Compound, Symmetry, Case, Functional, Remark, Result, lab value
NbVW₂, "F-43m, cubic", -, hybrid DFT (HSE06), -, energy of formation -0.05 eV per atom, -
vacancy-ordered double perovskite rubidium hexachlorohafnate, -, -, hybrid DFT (HSE06), -, computed band gap 5.56 eV, -
Cu2Ga, P-3m1, -, PET-OMAD-S (machine-learned potential), without LO-TO splitting, top optical phonon 215 cm⁻¹, -
LiNbO3-type magnesium metatitanate, -, -, SG4, -, mean electronic relative permittivity 5.116; long-wavelength refractive index (mean over directions) 2.262; birefringence (extraordinary less ordinary index) -0.120, "MgTiO3 (geikielite (hexagonal), R-3): refractive index = 2.19 (mean index)"
S₂Se₂TaW, "P3m1, trigonal", "under biaxial strain of +3% in the (0001) plane, other dimensions fixed", HSEsol, -, computed band gap 0.00 eV, -
tellurium (Te), "R-3, rhombohedral", at 0.5 gigapascals, WC, -, volume 33.3 Å³ per atom, Te (P3221) at ambient pressure: volume = 33.77 Å³/atom (diffraction)
InAl3O6, Cm, -, DFT (r2SCAN), -, hole mass (harmonic mean over directions) 2.996 m_e, -
cubic trizirconium tetranitride, -, -, DFT (LDA), -, computed band gap 0.79 eV, "band gap = 1.6 eV (cubic Th3P4 type, direct; spectroscopy combined with theory, soft X-ray spectroscopy)"
Br₆IrLiRb₂, "P-3m1, trigonal", -, PET-OMat-S (machine-learned potential), -, energy of formation -1.28 eV per atom, -
CoAgNi4Ga2, I4/mmm, -, SevenNet-0 (machine-learned potential), -, elastic Debye temperature 354.2 K, -
Al₄AuRhY₂, "Amm2, orthorhombic", -, DFT (r2SCAN), -, density of states within about 0.2 eV of the Fermi level 0.386 states/eV per atom, -
N₃TaW₂, "R32, rhombohedral", -, DFT-PBEsol, without LO-TO splitting, top optical phonon 560 cm⁻¹, -
InMn₃Ti₆Tl₂, "Cmmm, orthorhombic", -, DFT-PBEsol, doubtful: it relaxed to a cell whose proportions differ from the given one's by over 8%, computed band gap 0.00 eV, -
CrW₃, "Cmmm, orthorhombic", -, DFT (r2SCAN), -, computed band gap 0.00 eV, -
AgAl₃Ti, "P3m1, trigonal", -, DFT (r2SCAN), -, density 4.357 g/cm³; mean distance to the nearest neighbour 2.631 Å; lattice constant a 4.339 Å; lattice constant c 5.533 Å; mean distance from the Ag site to its 11 nearest neighbours 2.782 Å, -
ordered Ge₁.₅Si₁.₅C, "Pmm2, orthorhombic", -, SevenNet-0 (machine-learned potential), doubtful: it relaxed to a cell whose proportions differ from the given one's by over 8%, volume 15.8 Å³ per atom, -
IPS, "C2/m, monoclinic", -, DSH, -, computed band gap 1.63 eV, -
ordered In₀.₅Ga₀.₅Se, "Cm, monoclinic", -, DFT-PBEsol, -, volume 25.7 Å³ per atom, -
wurtzite cadmium(II) selenide, -, (11-20) in-plane biaxial strain of +1.6%, DFT (r2SCAN), -, volume 29.4 Å³ per atom, unstrained CdSe (P63mc): volume = 28.05 Å³/atom (diffraction)
BaSr3Bi2In2S10, Cm, -, DFT-PBEsol, -, volume 24.9 Å³ per atom, -
AuCdNi₂, "P4/mmm, tetragonal", -, HSE12s, -, lowest optical phonon at the zone centre (negative if imaginary) 76.66 cm⁻¹, -
FeSi-type AlPt, -, under uniaxial strain of +1.2% in the [111] direction, hybrid DFT (HSE06), -, "density of states within about 0.2 eV of the Fermi level 0.155 states/eV per atom; energy relative to the unstrained cell 1.398 meV/atom; uniaxial stress, positive in tension 2.615 GPa", -
At₃Sc, "Cmcm, orthorhombic", -, r2SCAN+D3(BJ)-ATM, -, computed smallest direct gap 1.611 eV, -
CdSSeZn, "Cm, monoclinic", (001) in-plane biaxial strain of +1%, TASK, -, computed band gap 2.63 eV, "Cd0.5Zn0.5S0.5Se0.5 (wurtzite, P63mc): band gap = 2.43 eV (film, 300 K, optical transmission)"
Cu₂O₂Sr, "I4₁/amd, tetragonal", under uniaxial strain of +2% in the [001] direction, DFT-PBEsol, -, lowest optical phonon at the zone centre (negative if imaginary) 51.18 cm⁻¹; mean electronic relative permittivity 6.248; long-wavelength refractive index (mean over directions) 2.500; birefringence (extraordinary less ordinary index) -0.114, -
stannous oxide (SnO), "P2₁3, cubic", -, vdW-DF3-opt2, -, computed smallest direct gap 2.095 eV, SnO (P4/nmm): smallest direct gap = 2.5 eV
2H-carborundum, -, "[11-20], [1-100] shear strain component = +2.4%", GFN1-xTB (tight binding), -, energy relative to the unstrained cell 2.792 meV/atom; shear stress 3.294 GPa, -
BiF₆K₂Rb, "R3, rhombohedral", (11-20) in-plane biaxial strain of +2%, DFT-PBEsol, -, volume 21.2 Å³ per atom, -
BaNi₂O₇Si₂, "I4/mmm, tetragonal", -, hybrid DFT (HSE06), not the ground state, computed band gap 3.65 eV, -
B₂CsNbO₆, "R-3m, rhombohedral", -, DFT (r2SCAN), doubtful, mean electron mass 1.15 electron masses, -
Ag₂In₃Ir, "P2/m, monoclinic", -, DFT-PBEsol, -, density of states within about 0.2 eV of the Fermi level 0.409 states/eV per atom; shear modulus (Hill average) 24.23 GPa; Young's modulus (Hill average) 67.57 GPa; Poisson's ratio (Hill average) 0.394; longitudinal speed of sound in a polycrystal 3.517 km/s; transverse speed of sound in a polycrystal 1.470 km/s, -
MnP₂RuSr, "I-4m2, tetragonal", -, DFT-PBEsol, not the ground state, density 5.951 g/cm³; mean distance to the nearest neighbour 2.460 Å; lattice constant a 3.938 Å; lattice constant c 11.00 Å; mean distance from the Ru site to its 4 nearest neighbours 2.270 Å, -